Computed values

Cs₂O (001) (Pnnm, #58), film thickness 6.3 Å
functional: HSEsol
ionization energy: 2.18 eV

Cd2ZnS2Se (P3m1)
functional: MACE-MPA-0 (machine-learned potential)
formation energy per atom: -0.64 eV per atom

cubic PdSe₂ (001), film thickness 12.5 Å
functional: DFT (PBEsol)
remark: doubtful: it includes the strain energy of another functional's geometry
surface energy γ: 0.47 J/m²

W₅Mo (Cmmm, #65)
functional: r2SCAN meta-GGA
mean atomic volume: 15.9 Å³/atom

Hg4Zn6Te5SSe4 (Pm)
functional: PET-OMat-S (machine-learned potential)
mean atomic volume: 28.9 Å³/atom

Ag, (11-20) surface slab, roughly 7 Å in thickness, outermost Ag sites occupied by Au
functional: DFT (PBE)
⟨d_NN⟩: 2.805 Å
out-of-plane distance between the outermost atoms: 5.605 Å
nearest-neighbor distance between a substituted site and the rest of the film: 2.804 Å

InAlN₂ (I-42d, #122), neutral aluminum-site vacancy, 32 atoms per supercell
functional: DFT (PBE)
theoretical energy of the lowest unoccupied state relative to the highest occupied state: 0.182 eV

NaBiTi₂O₆ (C2/m, #12)
functional: DFT (PBE)
lattice parameter along the a axis: 10.91 Å
lattice constant b: 5.462 Å
cell length c: 5.687 Å
D_calc: 4.473 g/cm³
⟨d_NN⟩: 1.953 Å
β (conventional cell): 111.8 °
observed: Na0.5Bi0.5TiO3 (alloy, rhombohedral perovskite, R3c): density = 6.01 g/cm³ (ceramic, X-ray density, powder XRD Rietveld)

VNiP (110) (F-43m, #216), film thickness 9.5 Å
functional: DFT (PBE)
total magnetic moment per atom: 0.51 μB per atom

Cs₂AgAuO₂ (Fmmm, #69)
functional: DFT (PBE)
remark: doubtful: it includes the strain energy of another functional's geometry
ΔE_mix vs. I4/mmm CsAuO and I4/mmm CsAgO: -7.726 meV atom⁻¹

SnS₂ (001) (Fd-3m, #227), film thickness 10.6 Å
functional: PBE0@PBE
EA: 4.54 eV
observed: SnS2 (2H polytype, hexagonal layered, P-3m1): electron affinity = 4.16 eV (single crystal, (001) face, 300 K, IPES and XPS secondary electron cut-off)

rock-salt NbC, neutral oxygen interstitial, 32 atoms per supercell
functional: DFT (PBE)
maximum atomic displacement in the host lattice: 0.318 Å

ScZnInO4 (R3m)
functional: DFT (PBEsol)
theoretical band gap: 1.83 eV

LaYO₃ (P3m1, #156)
functional: HSE06@PBE
theoretical minimum direct band gap: 6.372 eV

BiSbSTe2 (R3m), sheet, 2 layers
functional: PBE+D3(BJ)
theoretical band gap: 0.51 eV

wurtzite MgO (11-20), film thickness 8.3 Å
functional: revPBE+D3(BJ)
remark: doubtful: it includes the strain energy of another functional's geometry
surface energy γ: 1.96 J/m²
observed: MgO (Fm-3m): mean surface energy = 1.04 J/m² (powder, heat of solution)

MgZnO₂ (I4₁/amd, #141)
functional: DFT (PBE)
formation energy per atom: -2.02 eV per atom

Re3MoO12 (P4/mmm), neutral Re interstitial, 32-atom cell
functional: r2SCAN meta-GGA
remark: doubtful
DOS within ~0.4 eV of E_F: 0.228 states/eV per atom

HfZrO₄ (010) (Pmmn, #59), film thickness 5.4 Å
functional: r2SCAN meta-GGA
surface energy γ: 1.95 J/m²

Ba₂LaCu₃O₇ (Pmmm, #47), nitrogen incorporated on the oxygen sublattice (site 2 of 4), N doping level: 14.3%
functional: RPBE
DOS within ~0.4 eV of E_F: 0.430 states/eV per atom

B20 CoGe (001) (P2₁3, #198), film thickness 7.0 Å
functional: DFT-LDA
workfunction: 4.52 eV

Ge₂Sb₂Te₅ (Cm, #8), bismuth incorporated on the germanium sublattice (site 2 of 2), on 1 of 8 sublattice sites
functional: DFT (PBEsol)
energy of substitution: -0.21 eV

SnPbFeTaO₆ (F-43m, #216)
functional: r2SCAN meta-GGA
remark: not the ground state; doubtful: it includes the strain energy of another functional's geometry
ΔE_mix vs. Fm-3m Pb₂FeTaO₆ and Fm-3m Sn₂FeTaO₆: 0.061 meV atom⁻¹

Na₄ZnCdS₄ (001) (I222, #23), film thickness 21.8 Å
functional: HSE06@PBE
theoretical band gap: 3.10 eV

NbS2 (P42/mnm), (001) surface, 8.2 Å film
functional: SevenNet-l3i5 (machine-learned potential)
surface energy γ: 0.71 J/m²

Ag3SBr (R3), Te substituting for S, 1 in 7
functional: PET-OMat-S (machine-learned potential)
energy of substitution: -0.01 eV

Ti3Sb (Pm-3n), neutral H interstitial, 32-atom cell, Ti-rich
functional: r2SCAN meta-GGA
E_form: -0.70 eV

Zn₃Si₂GeN₆ (C2/m, #12)
functional: DFT-LDA
remark: doubtful
CBM effective mass: 0.42 m_e

BaTaO₃ (Pm-3m, #221), lutetium incorporated on the barium sublattice, on 1 of 8 sublattice sites
functional: DFT (PBEsol)
remark: doubtful
DOS within ~0.4 eV of E_F: 0.278 states/eV per atom

Mg₂Pb₃SnS₆ (P3m1, #156), tellurium incorporated on the sulfur sublattice (site 2 of 6), on 1 of 18 sublattice sites
functional: HSE06 hybrid DFT
theoretical largest eigenvalue gap in the neighborhood of the Fermi level: 0.494 eV
theoretical energy of the lowest unoccupied state relative to the highest occupied state: 0.494 eV

MoN (P63/mmc), Sn substituting for Mo (site 1 of 2), 1 in 16
functional: DFT (PBE)
DOS within ~0.4 eV of E_F: 0.402 states/eV per atom

PtPdSn₈ (C222, #21)
functional: PET-OMat-S (machine-learned potential)
shear modulus (VRH average): 20.90 GPa
Young's modulus (Voigt–Reuss–Hill average): 55.04 GPa